First-principles data

ordered Ga0.5Al0.5P0.25Sb0.75 (space group Amm2) by hybrid DFT (HSE06) -> calculated band gap 0.29 eV
HfTiV2Ge2 (space group I4mm) by DFT (PBEsol) -> density of states within about 0.4 eV of the Fermi level 0.592 states/eV per atom
antiperovskite Mg3NSb, at p = 10 GPa by TM -> volume 14.7 Å³/atom
ordered Mg0.5Hg0.5Se (space group I-42d), +2% uniaxial deformation along [001] by DFT (LDA) (remark: without LO-TO splitting) -> top optical phonon 308 cm-1
LaCN2I (space group P21/m) by PET-OMAD-S (machine-learned potential) -> shear modulus (Hill average) 23.70 GPa, Young's modulus (Hill average) 62.36 GPa, Poisson's ratio (Hill average) 0.315, longitudinal speed of sound in a polycrystal 3.979 km/s, transverse speed of sound in a polycrystal 2.066 km/s, elastic Debye temperature 261.3 K
NiO2F2 (space group P-1), +2.4% strain along the [010] axis, no transverse cell relaxation by r2SCAN+rVV10 -> energy relative to the unstrained cell 1.999 meV/atom, uniaxial stress, positive in tension 2.446 GPa
Na4Br3I (space group I-42m) by DFT (r2SCAN) -> static permittivity 3.8
Hg2MgZn3S6 (space group Cm), [001]–[010] shear strain: +4.5% by B3LYP -> calculated smallest direct gap 2.088 eV
SbSBr (space group C2/m), at 4 GPa by HSE06+D3 -> volume 23.8 Å³/atom; vs experimental value: SbSBr (Pnma) at ambient pressure: volume 26.75 Å³/atom (diffraction)
Ti6Al3C2N (space group Cm), -1.2% isotropic strain within the (010) plane by MACE-MPA-0 (machine-learned potential) -> lowest optical phonon at the zone centre (negative if imaginary) 159.3 cm⁻¹
Ti3Pd5 (space group P4/mmm), -0.8% isotropic strain within the (110) plane by hybrid DFT (HSE06) -> calculated band gap 0.00 eV
rock salt TiN, +0.5% isotropic strain within the (001) plane by GFN1-xTB (tight binding) -> volume 9.2 Å³/atom; vs experimental value: unstrained TiN (Fm-3m): volume 9.51 Å³/atom (diffraction)
SrMg4AsP7 (space group P1) by PET-OMAD-S (machine-learned potential) -> shear modulus (Hill average) 39.01 GPa, Young's modulus (Hill average) 95.54 GPa, highest zone-centre vibration of the computed cell 508.5 cm⁻¹, energy of mixing from Sr5AsP7 and Mg5AsP7 in the Cm structure 1.35 meV/atom, Poisson's ratio (Hill average) 0.225, longitudinal speed of sound in a polycrystal 5.956 km/s
LiTaNb2O8 (space group Cm) by SCAN+rVV10 -> volume 13.2 Å³/atom
NiAu3 (space group P4/mmm), -3% isotropic strain within the (001) plane by AM05 -> density of states within about 0.2 eV of the Fermi level 0.650 states/eV per atom, mean Fermi velocity 4.862 10⁵ m/s
ordered Cs0.5Rb0.5Au (space group P4/mmm) by PBE0 -> calculated smallest direct gap 2.580 eV
Sr2La2O2Te3 (space group C2/m) by r2SCAN+D4 (remark: doubtful: it includes the strain energy of another functional's geometry) -> energy of formation -2.53 eV/atom
LaHfPd2 (space group P4/mmm) by rev-vdW-DF2 (remark: doubtful) -> mean Fermi velocity 3.994 10⁵ m/s
ordered BeMgS0.5Te1.5 (space group P-4m2) by DFT (r2SCAN) -> mean electron mass 0.35 m_e
Li2CdSnTe4 (space group I-42m) by DFT (r2SCAN) -> volume 33.0 Å³/atom
Bi2Se3 (space group P-3m1) by rev-vdW-DF2 -> volume 30.6 Å³/atom; vs experimental value: Bi2Se3 (R-3m): volume 28.38 Å³/atom (diffraction)
Mg4AsPN6 (space group Cm) by optPBE-vdW -> volume 11.7 Å³/atom
BaMnNiSbAs (space group C2221) by vdW-DF-cx -> density of states within about 0.4 eV of the Fermi level 0.693 states/eV per atom, spin polarisation near the Fermi level 6.11 %, largest spin moment on one atom 3.021 μB
LaAuZnAl2 (space group I-4m2) by hybrid DFT (HSE06) (remark: without LO-TO splitting) -> top optical phonon 356 cm-1